Crystal  Space group  System  Functional  Remark  Result  experiment
Ba2Sr2N2FBr  P2/m, #10  -  DFT (r2SCAN)  doubtful  average electron effective mass 0.61 mₑ  -
MgYNiCu  F-43m  neutral Cu vacancy, 32-atom cell  DFT-PBEsol  -  density of states within about 0.4 eV of the Fermi energy 0.676 states/eV per atom  -
NaMn3O6  C2/m, #12  (100) surface, 9.4 Å thick film  LDA+U  doubtful: it includes the strain energy of another functional's geometry  E_surf 1.02 J/m2  -
EuAgSeF  P4/nmm  (100) surface, 10.2 Å film  HISS  doubtful  electron affinity (EA) 2.72 eV  -
Mg2PN3  Cmc2_1, #36  -  GW (G0W0 from r2SCAN)  -  theoretical width of the largest electronic gap close to EF 5.456 eV; theoretical E_gap (HOMO-LUMO) 5.456 eV  band gap 5.0 eV (powder, diffuse reflectance)
Sc4CNO2  I4/mmm, #139  -  optB88-vdW  -  density of states within about 0.4 eV of the Fermi energy 0.209 states/eV per atom  -
Cd2HfSnO6  P2_1/c, #14  -  DFT-PBEsol  -  volume per atom 12.2 A^3/atom  -
RuNiCuAl2  I4mm, #107  (100) surface, 8.9 Å thick film  DFT (r2SCAN)  -  density of states within about 0.2 eV of the Fermi energy 0.492 states/eV per atom  -
YAl3N4  Pm-3m, #221  -  HLE16  -  average electron effective mass 0.21 mₑ  -
2H-SiC  P63mc  Zn substituting for Si, 1 in 18  WC  doubtful: it includes the strain energy of another functional's geometry  ΔE_sub 4.34 eV  -
PtAg2Cu3  Pmmm, #47  -  EAM (force field)  without LO-TO splitting  maximum zone-center phonon frequency (no LO-TO splitting) 216 cm-1  -
WNi2Cu  P4/mmm, #123  (110) surface, 7.5 Å thick film  DFT (r2SCAN)  -  ⟨dNN⟩ 2.469 angstrom; z_max − z_min of the slab's atomic positions 5.570 angstrom; shortest interatomic contact 2.434 angstrom  -
ordered WS1.5Te0.5  Cm, #8  two-dimensional (2D) nanosheet, layer count 2  r2SCAN+D3(BJ)-ATM+SOC  doubtful  electron affinity (EA) 5.34 eV  -
CsTcCl6  R-3m, #166  -  DFT-PBEsol  -  density of states within about 0.4 eV of the Fermi energy 0.865 states/eV per atom  -
VRu2Si  P4/mmm  Ta substituting for V, 1 in 8  hybrid DFT (HSE06)  doubtful  total magnetic moment per cell 7.971 μB  -
Hf3Pd2NiGaAl2  Amm2, #38  (010) surface, 18.2 Å thick film  DFT-PBEsol  -  E_vac − EF 4.15 eV  -
VP2O7  P2_1, #4  niobium incorporated on the vanadium sublattice, substituted fraction x = 1/4  HSEsol  doubtful  theoretical width of the largest electronic gap close to EF 1.512 eV  -
V4SbSe8  F-43m, #216  (001) surface, 10.2 Å thick film  hybrid DFT (HSE06)  -  magnetic moment per atom 0.61 μB per atom  -
Rh4CoGa5  P4/mmm  (110) surface, 6.3 Å film  DFT-PBEsol  -  E_vac − EF 4.89 eV  -
RuAl8  I4/mmm, #139  -  DFT (r2SCAN)  -  theoretical Eg 0.00 eV  -
Ti3Co2  P4/mmm, #123  (110) surface, 4.2 Å thick film  r2SCAN+rVV10  doubtful  E_vac − EF 4.16 eV  -
SnGe5Si8  Cm  neutral Si vacancy (site 5 of 8), 28-atom cell  DFT (r2SCAN)  -  theoretical E_gap (HOMO-LUMO) 0.000 eV  -
Al2BP2As  P3m1, #156  (11-20) surface, 7.4 Å thick film  DFT-PBEsol  -  electron affinity (EA) 4.54 eV  -
MgMoF5  C2/c, #15  neutral magnesium-on-molybdenum antisite defect, 28 atoms/cell  DFT (r2SCAN)  not the ground state  mean outward displacement of first-shell atoms from the defect site -0.036 angstrom; maximum host-atom displacement 0.328 angstrom  -
W3GaAl3Ge2  C2, #5  indium incorporated on the aluminum sublattice (next to 3 Ga, 2 Ge and 5 W), substituted fraction x = 1/9  DFT (r2SCAN)  -  unit cell dimension a 4.858 angstrom; unit cell dimension b 8.416 angstrom; lattice parameter c 6.708 angstrom; mean dopant–neighbour distance over the 10 closest atoms 2.803 angstrom; relative change in volume per atom 1.811 %  -
MgB2C2  Pnnm, #58  (001) surface, 5.5 Å thick film  PBEsol+D3(BJ)  doubtful: it includes the strain energy of another functional's geometry  E_surf 2.99 J/m2  -
Au2In3  P-3m1  -  DFT (r2SCAN)  -  density of states within about 0.4 eV of the Fermi energy 0.353 states/eV per atom  -
chalcopyrite CdSnAs2  -  tellurium incorporated on the cadmium sublattice, substituted fraction x = 1/8  hybrid DFT (HSE06)  doubtful: it includes the strain energy of another functional's geometry  ΔE_sub 2.27 eV  -
Si2Te2I  P-1, #2  -  mTASK  doubtful: the cells may differ in a second way, such as a distortion that only some of them made, so their differences needn't come from the stated change  theoretical Eg 2.42 eV  -
BiSbIn6S12  Pm, #6  -  PET-OMAD-S (machine-learned potential)  -  polycrystalline shear modulus in the Voigt-Reuss-Hill approximation 18.19 GPa; aggregate Young's modulus Y (VRH) 45.51 GPa; frequency of the highest optical mode at Γ in the computed cell 337.6 cm-1; BiIn3S6–SbIn3S6 mixing energy (P21/m endmembers as reference) -0.147 meV/atom; Hill-averaged Poisson ratio 0.251; longitudinal wave speed cL in a polycrystal 3.274 km/s  -
Sb6S4Te5  Cm, #8  two-dimensional (2D) nanosheet, layer count 2  r2SCAN+D3(BJ)  -  ⟨dNN⟩ 2.786 angstrom; thickness between the outermost atoms 17.40 angstrom; mean spacing of neighbouring layers 10.03 angstrom  -
ScZrS  P4/nmm, #129  (100) surface, 3.6 Å thick film  SG4  doubtful: it includes the strain energy of another functional's geometry  E_surf 1.52 J/m2  -